Within GGA-PBEsol, BaSrCa₂O₄ (space group No. 123) is found to have a volume of 16.5 Å³ per atom.
Within N12, SrCaAuP (space group No. 216) is found to have a volume of 23.7 Å³ per atom.
Within HSE, K₂CdGeO₄ (space group No. 82) is found to have a calculated band gap of 4.06 eV.
In₃GaN₄ (space group No. 121) (+2% equibiaxial strain in (001)) was studied in PBEsol on HSE06 bands+SOC, where its electron mobility at 300 K (mean over directions) equals 3984 cm²/(V s), its electron mobility at 300 K (in the strained plane, on average) equals 3952 cm²/(V s), its electron mobility at 300 K (normal to the strained plane) equals 4047 cm²/(V s), its hole mobility at 300 K (mean over directions) equals 82.82 cm²/(V s), its hole mobility at 300 K (in the strained plane, on average) equals 66.00 cm²/(V s) and its hole mobility at 300 K (normal to the strained plane) equals 116.4 cm²/(V s).
Within GGA-PBEsol, Sc₂RuFe (space group No. 123) is found to have a net magnetic moment of 0.31 μB per atom.
Within PET-OMat-S (machine-learned potential), ScAlGe (space group No. 63) is found to have a volume of 18.2 Å³ per atom.
CsK₃Cl₄ (space group No. 65) was studied in HSE, where its volume equals 34.9 Å³ per atom.
SrSc2Se4 (space group Fd-3m) was studied in r²SCAN (remark: without LO-TO splitting), where its highest zone-center phonon frequency equals 271 cm⁻¹.
KLiSe (space group Pnma) was studied in optPBE-vdW, where its volume equals 24.4 Å³ per atom. Measurements on KLiSe (P4/nmm) find a volume of 24.62 Å³/atom (diffraction).
Al5P2As2Bi (space group R3m) (-1.5% biaxial strain in the (0001) plane) was studied in r²SCAN (remark: without LO-TO splitting), where its highest zone-center phonon frequency equals 443 cm⁻¹.
Within LDA, Hg3GeO4 (space group P1) (remark: doubtful) is found to have a hole mass (harmonic mean over directions) of 1.058 m_e.
Within LDA, CsGaBr₃ (space group No. 2) (remark: doubtful: it includes the strain energy of another functional's geometry) is found to have a formation energy of -1.49 eV per atom.
Within r²SCAN, LaCrSi₂ (space group No. 63) (remark: not the ground state) is found to have a volume of 19.7 Å³ per atom.
Within BEEF-vdW, RbKP₂F₈ (space group No. 5) is found to have a volume of 18.8 Å³ per atom.
Within r2SCAN+SOC, CuYSe₂ (space group No. 156) is found to have a volume of 27.2 Å³ per atom.
Within r²SCAN, LaTaN₂Te (space group No. 99) (remark: without LO-TO splitting) is found to have a highest zone-center phonon frequency of 558 cm⁻¹.
Within r²SCAN, KBrCl₂ (space group No. 166) is found to have an elastic Debye temperature of 132.1 K.
BaZrWO₆ (space group No. 149) was studied in r²SCAN, where its formation energy equals -3.08 eV per atom.
Within RPA@r2SCAN, boron arsenate (BAsO₄) (space group No. 216) is found to have a formation energy of -1.68 eV per atom.
Within Stillinger-Weber (force field), 15R-ZnS (space group R3m) (+4.5% biaxial strain in the (0001) plane) is found to have an energy relative to the unstrained cell of 25.68 meV/atom and a mean in-plane stress, positive in tension of 5.173 GPa.
Within GGA-PBEsol, FrBrCl (space group No. 12) (at p = 2 GPa) is found to have a lowest optical phonon at the zone centre (negative if imaginary) of 19.63 cm⁻¹, a mean electronic relative permittivity of 3.877 and a long-wavelength refractive index (mean over directions) of 1.969.
Within WC, Cs₂KCuF₆ double perovskite ((111)-plane biaxial strain: -2.4%, cell clamped out of plane) is found to have a largest spin moment on one atom of 1.048 μB, an energy relative to the unstrained cell of 7.025 meV/atom and a mean in-plane stress, positive in tension of -2.895 GPa.
CsO₃Cl (space group No. 160) was studied in MACE-MPA-0 (machine-learned potential), where its volume equals 21.7 Å³ per atom. Measurements on it find a volume of 19.67 Å³/atom (298 K, diffraction).
Within GGA-PBEsol, Cs₂GeCl₅Br (space group No. 107) is found to have a formation energy of -1.47 eV per atom.